Q: What does hybrid DFT (HSE06) give for SrHOBr [C2/m]?
A: The calculated Eg^dir is 5.686 eV.

Task: estimate the HISS result for a two-dimensional crystal of Zr3S5Te [P31m] (1L nanosheet).
Answer: calculated Eg^dir 2.342 eV

Q: What does HISS give for PbN3Br(010) [Pnma] (slab thickness = 4.2 Å)?
A: The calculated Eg^dir is 4.199 eV.

Task: estimate the sX-LDA result for a thin film exposing the (0001) face of AcAt3 (ca. 12 Å thick, outermost astatine exchanged for chlorine).
Answer: calculated Eg^dir 2.628 eV

Q: What does HISS give for tellurium dioxide(100) [Ima2] (slab thickness = 10.4 Å) (remark: doubtful: the cells may differ in a second way, such as a distortion that only some of them made, so their differences needn't come from the stated change)?
A: The calculated Eg^dir is 4.272 eV.
Experimentally, bulk TeO2 (alpha-TeO2 (paratellurite), P41212) has a smallest direct gap of 3.79 eV (powder, diffuse reflectance spectroscopy).

Task: estimate the hybrid DFT (HSE06) result for Al2AsBi [I-42d].
Answer: calculated Eg^dir 1.349 eV

Q: What does hybrid DFT (HSE06) give for Cs2Ni3Te4 [Fmmm]?
A: The calculated Eg^dir is 1.780 eV.

Q: What does hybrid DFT (HSE06) give for CdGeTeO6(11-20) [P312] (slab thickness = 7.6 Å)?
A: The calculated Eg^dir is 2.599 eV.

Task: estimate the HISS result for strontium hexafluorotitanate(110) [Fm-3m] (slab thickness = 9.1 Å).
Answer: calculated Eg^dir 6.331 eV

Task: estimate the hybrid DFT (HSE06) result for YHOS [P21/m].
Answer: calculated Eg^dir 4.237 eV

Q: What does HISS give for magnesium zirconate(11-20) [R-3] (slab thickness = 10.7 Å)?
A: The calculated Eg^dir is 5.915 eV.

Task: estimate the hybrid DFT (HSE06) result for boron trioxide-II.
Answer: calculated Eg^dir 10.84 eV

Task: estimate the hybrid DFT (HSE06) result for GaFrSSe(100) [P-1] (slab thickness = 11.1 Å).
Answer: calculated Eg^dir 3.351 eV

Q: What does vdW-DF3-opt2 give for Sr2N2Cl(010) [C2/c] (slab thickness = 8.1 Å) (remark: doubtful: the gap is so narrow that the bands may be crossed or inverted)?
A: The calculated Eg^dir is 0.126 eV.

Q: What does SCAN give for AuLiS2(100) [C2/m] (slab thickness = 13.4 Å)?
A: The calculated Eg^dir is 1.405 eV.

Task: estimate the HISS result for a two-dimensional crystal of germanium carbide [P2/m] (thickness of 3 layers).
Answer: calculated Eg^dir 1.628 eV

Task: estimate the hybrid DFT (HSE06) result for a thin film exposing the (110) face of OsTaSb (thickness: approx. 13 Å, indexing: ordered cell).
Answer: calculated Eg^dir 0.572 eV

Task: estimate the hybrid DFT (HSE06) result for wurtzite-derived Mg2SbN3(110) [Cmc21] (slab thickness = 5.1 Å).
Answer: calculated Eg^dir 1.932 eV

Q: What does HSEsol give for CsClF6(11-20) [R-3] (slab thickness = 3.9 Å)?
A: The calculated Eg^dir is 4.103 eV.

Task: estimate the HISS result for AgBaSF(100) [P4/nmm] (slab thickness = 12.6 Å).
Answer: calculated Eg^dir 2.773 eV

Q: What does HSE06+D3 give for a two-dimensional crystal of PtZrSSe3 [Pm] (1L nanosheet)?
A: The calculated Eg^dir is 1.565 eV and the hole effective mass (harmonic mean over directions) is 0.444 m_0.

Q: What does hybrid DFT (HSE06) give for the (100) surface of Ba2CdBi2 [Cmc21] (5.0 Å film)?
A: The calculated Eg^dir is 1.326 eV.

Q: What does hybrid DFT (HSE06) give for LaBrI2(001) [P21/m] (slab thickness = 7.5 Å)?
A: The calculated Eg^dir is 3.849 eV.

Q: What does rev-vdW-DF2 give for a two-dimensional crystal of TlCaSCl [R3m] (1L nanosheet)?
A: The calculated Eg^dir is 3.108 eV.

Q: What does DFT (PBEsol) give for NbLuSr2O6 double perovskite?
A: The calculated Eg^dir is 3.179 eV.

Task: estimate the hybrid DFT (HSE06) result for Cd6S2Se3Te(10-10) [P31m] (slab thickness = 6.4 Å).
Answer: calculated Eg^dir 2.656 eV

Task: estimate the HISS result for a sheet of ZrSn4S10 [C2/m] (2 layers).
Answer: calculated Eg^dir 2.550 eV and hole effective mass (harmonic mean over directions) 0.427 m_0

Q: What does hybrid DFT (HSE06) give for the (100) surface of Cd3Zn2S5 [C2] (8.9 Å film)?
A: The calculated Eg^dir is 2.300 eV.

Task: estimate the hybrid DFT (HSE06) result for the (010) surface of Ag2HgGeS3Te [Cm] (12.0 Å film).
Answer: calculated Eg^dir 1.816 eV

Q: What does mBEEF give for Y2GeCl2 [P-3m1]?
A: The calculated Eg^dir is 0.811 eV.

Q: What does r2SCAN+D3(BJ)-ATM give for the (11-20) surface of In5NP4 [R3m] (4.0 Å film)?
A: The calculated Eg^dir is 2.005 eV.

Task: estimate the DFT (PBEsol) result for barium hexafluorostannate(001) [Fm-3m] (slab thickness = 9.1 Å).
Answer: calculated Eg^dir 5.447 eV